DFT results

formula; space group; case; measured; method; remark; result
GaYN₂; P4/mmm, No. 123; -; -; PBE; doubtful; average DOS within approximately ±0.2 eV of the Fermi level 0.142 states/eV per atom
NiRu₃Y₂; R3̄m, No. 166; -; -; RPBE; -; average DOS within approximately ±0.2 eV of the Fermi level 0.714 states/eV per atom
Ta₃Ti₃C₄Si₂; P3m1, No. 156; (0001) plane strained biaxially by -0.8%; -; PET-OMat-S (machine-learned potential); -; mean atomic volume 12.4 Å3/atom
TiCo6Al6; P6/mmm; -; -; SevenNet-l3i5 (machine-learned potential); -; "elastic tensor component C44 58.24 GPa; Poisson's ratio (Voigt–Reuss–Hill average) 0.312; polycrystalline longitudinal sound velocity 6.777 km s⁻¹; speed of sound (shear waves, polycrystal) 3.545 km s⁻¹; ΘD (elastic) 505.4 K"
Ni4SiGe3; Pm; +2.4% biaxial strain in the (010) plane; -; PBE; -; mean atomic volume 13.5 Å3/atom
Heusler ZrCo2Sn; Fm-3m; -; volume 15.13 Å³/atom (diffraction); r2SCAN; -; mean atomic volume 15.3 Å3/atom
zinc-blende GaP; F-43m; -; shear modulus 56.5 GPa, Young's modulus 140 GPa, C11 141.2 GPa (single crystal, 300 K), C12 62.53 GPa (zincblende, single crystal, 300 K, n-type, 1-8e16 cm-3), C44 71.6 GPa (zincblende); PBEsol; -; "shear modulus (VRH average) 53.05 GPa; Young's modulus (Voigt–Reuss–Hill average) 131.6 GPa; elastic tensor component C11 134.1 GPa; elastic tensor component C12 59.85 GPa; elastic tensor component C44 67.40 GPa"
ZnNi₂Rb₃F₉; P4/mmm, No. 123; -; -; r2SCAN; -; total magnetic moment per atom 0.00 Bohr magnetons per atom
Au₆KRbS₄; Cm, No. 8; -; -; PBE; -; mh* (harmonic average over directions) 1.474 mₑ
K2CuBiCl6; Fm-3m; -; -; SevenNet-l3i5 (machine-learned potential); -; lowest Γ-point phonon frequency excluding acoustic modes (imaginary reported as negative) -56.32 cm⁻¹
FeCoTe3O8; C2; -; -; PBE+U; -; "a-axis length 12.87 Å; b 5.348 Å; c-axis lattice parameter 11.81 Å; lattice parameter β (conventional cell) 98.10 degrees"
Sc₂YN₃; I4/mmm, No. 139; (110) plane strained biaxially by -0.75%; -; CHGNet 0.3.0 (machine-learned potential); -; mean atomic volume 12.7 Å3/atom